DFT results

[SCAN] NiPtMoW (space group Pmmm): volume = 13.9 Å³/atom
[PBEsol] cubic antiperovskite AuCa3N, +1.2% [001] uniaxial strain: volume = 21.8 Å³/atom [observed: unstrained AuCa3N (Pm-3m): volume = 22.42 Å³/atom (diffraction)]
[PBEsol] Ge5SSe3Te (space group R3m): volume = 22.2 Å³/atom
[PBEsol] Ga2InBP4 (space group R3m): volume = 19.2 Å³/atom
[LDA] Pd2NiTi (space group F222): volume = 13.2 Å³/atom
[r2SCAN+rVV10] AlCuPd2 (space group P4/mmm): volume = 13.4 Å³/atom
[r2SCAN] Hf2Ge (space group I4/mcm): volume = 19.2 Å³/atom
[r2SCANh] HgTe (space group F-43m), at 2 GPa: volume = 33.7 Å³/atom [observed: HgTe (F-43m) at ambient pressure: volume = 33.50 Å³/atom (diffraction)]
[BEEF-vdW] Ga3Al2BAs6 (space group P3m1): volume = 22.4 Å³/atom
[PBEsol] AlB2As3 (space group P3m1): volume = 16.5 Å³/atom
[r2SCAN+D3(BJ)-ATM] cesium peroxide (CsO) (space group Cmce): volume = 25.9 Å³/atom [observed: CsO (Immm): volume = 26.11 Å³/atom (diffraction)]
[r2SCAN] Ag6AsPS8 (space group Pm): volume = 22.0 Å³/atom
[HSE06] PMCA CZTS, -3.6% (001) biaxial strain: volume = 19.6 Å³/atom [observed: unstrained Cu2ZnSnS4 (I-4): volume = 20.02 Å³/atom (293 K, diffraction)]
[r2SCAN] K2CN2 (space group C2/m): volume = 17.9 Å³/atom
[rVV10] RhZrHf2 (space group P4/mmm), +0.8% [110] uniaxial strain: volume = 20.3 Å³/atom
[PBEsol] GaCoLaCa (space group F-43m) (remark: not the ground state): volume = 22.2 Å³/atom
[r2SCAN] RhLaGe3 (space group I4mm): volume = 19.9 Å³/atom
[PBEsol] Cs2NaInBr5Cl (space group I4mm): volume = 33.1 Å³/atom
[r2SCAN] zinc germanate (Zn2GeO4) (space group I-42d), under 9 GPa pressure: volume = 11.1 Å³/atom [observed: Zn2GeO4 (R-3) at ambient pressure: volume = 13.41 Å³/atom (diffraction)]
[PBEsol] B7PSb6 (space group I-4m2): volume = 16.8 Å³/atom
[MACE-MPA-0 (machine-learned potential)] MgSbSe2I (space group C2/m), -0.8% [100] uniaxial strain: volume = 28.8 Å³/atom
[PET-OMat-S (machine-learned potential)] Zn5S2SeTe2 (space group R3m): volume = 24.5 Å³/atom
[rVV10] RhPCl2 (space group P3m1): volume = 20.4 Å³/atom
[PET-MAD-S 1.6 (machine-learned potential)] ZnRhLa2C (space group P4/mmm): volume = 22.2 Å³/atom
[rVV10] GaInTe2S (space group Cm): volume = 30.0 Å³/atom
[AM05] RhSrKF6 (space group P312): volume = 16.7 Å³/atom
[r2SCAN] GaMg3Ca2 (space group R-3m): volume = 25.7 Å³/atom
[r2SCAN+SOC] ordered Sc2In0.5Al0.5 (space group P-6m2): volume = 22.2 Å³/atom
[r2SCAN+D3(BJ)] InHf2N2 (space group P2/m): volume = 16.3 Å³/atom
[r2SCAN] TaVMo2 (space group Cmmm): volume = 15.6 Å³/atom
[HSE06] Sc2In2S (space group R-3m), -1% uniaxial strain along [11-20]: volume = 22.4 Å³/atom
[MACE-MPA-0 (machine-learned potential)] TlLi2AsI6 (space group R-3), -1% [0001] uniaxial strain: volume = 39.4 Å³/atom